Calculations on KHCO3 (P-1) with r2SCAN meta-GGA yield a V/N of 12.5 Å^3/atom.
With r2SCAN meta-GGA, we obtain for AuVTi2 (Ama2) a V/N of 15.6 Å^3/atom.
Calculations on Pb3S2Se (P6_3/mmc) with PET-OMat-S (machine-learned potential) yield a V/N of 34.3 Å^3/atom.
Calculations on CoNiAs (Pnma) with DFT (PBEsol) yield a V/N of 11.8 Å^3/atom.
Calculations on AgTi2 (I4/mmm) with vdW-DF3-opt1 yield a V/N of 16.7 Å^3/atom.
Calculations on calcium indate (Fd-3m) with MACE-MPA-0 (machine-learned potential) yield a V/N of 14.9 Å^3/atom.
With DFT (PBEsol), we obtain for Zn4La (Cmcm) a V/N of 18.8 Å^3/atom. In experiments on it, the volume is 20.01 Å³/atom (296 K, diffraction).
With DFT (PBEsol), we obtain for AlWBa2O6 (Fm-3m) a V/N of 12.3 Å^3/atom.
With r2SCAN+rVV10, we obtain for MgCoNi3O8 (R-3m) a V/N of 9.9 Å^3/atom.
Calculations on C7H8Cl2O4 (C2) (at 2 GPa) with rVV10 yield a V/N of 9.9 Å^3/atom. Experiment gives C7H8Cl2O4 (C2) at ambient pressure a volume of 11.42 Å³/atom (100 K, diffraction).
With HSE06 hybrid DFT, we obtain for Ni9FeZr2 (P4/mmm) a V/N of 12.3 Å^3/atom.
Calculations on PdRb2S2 (Cmc2_1) with DFT (PBEsol) yield a V/N of 26.5 Å^3/atom.
Calculations on Ce3Pt4Ge2Si2 (Immm) (at 3 GPa) with PET-OMat-S (machine-learned potential) yield a V/N of 19.3 Å^3/atom.
Calculations on Ca2PbO4 (I4/mmm) with r2SCAN meta-GGA yield a V/N of 15.2 Å^3/atom. In the lab, Ca2PbO4 (Pbam) shows a volume of 13.73 Å³/atom (diffraction).
Calculations on La2S2Te (Immm) with rev-vdW-DF2 yield a V/N of 36.0 Å^3/atom.
Calculations on AuKS2 (Cmcm) with DFT (PBEsol) yield a V/N of 30.9 Å^3/atom.
Calculations on fluorite-type Sn2Pt with r2SCAN+SOC yield a V/N of 22.6 Å^3/atom. Measurements on it find a volume of 22.19 Å³/atom (diffraction).
Calculations on TiNbNi2Zn2 (P-3m1) (+0.75% biaxial strain in the (0001) plane) with r2SCAN meta-GGA yield a V/N of 13.5 Å^3/atom.
Calculations on arsenic (P4_2/mnm) with rev-vdW-DF2 yield a V/N of 22.4 Å^3/atom. In experiments on As (R-3m), the volume is 21.53 Å³/atom (diffraction).
With r2SCAN meta-GGA, we obtain for In3AlMo2Sc (Cmmm) (Cmmm order with 25% unlike pairs) a V/N of 19.1 Å^3/atom.
Calculations on Pt2TiS2Se4 (P3m1) with GFN1-xTB (tight binding) (remark: doubtful: it relaxed to a cell whose proportions differ from the given one's by over 8%) yield a V/N of 17.9 Å^3/atom.
With r2SCAN meta-GGA, we obtain for YGe2 (I41/amd) (+1% biaxial strain in the (001) plane) a V/N of 21.9 Å^3/atom.
Calculations on SnLa3N2 (I4/mmm) (at 3 GPa) with r2SCAN meta-GGA yield a V/N of 23.8 Å^3/atom.
With PET-OMAD-S (machine-learned potential), we obtain for molybdenum trichloride (Pm-3m) (at 1 GPa) a V/N of 25.9 Å^3/atom. In the lab, MoCl3 (C2/c) at ambient pressure shows a volume of 22.32 Å³/atom (diffraction).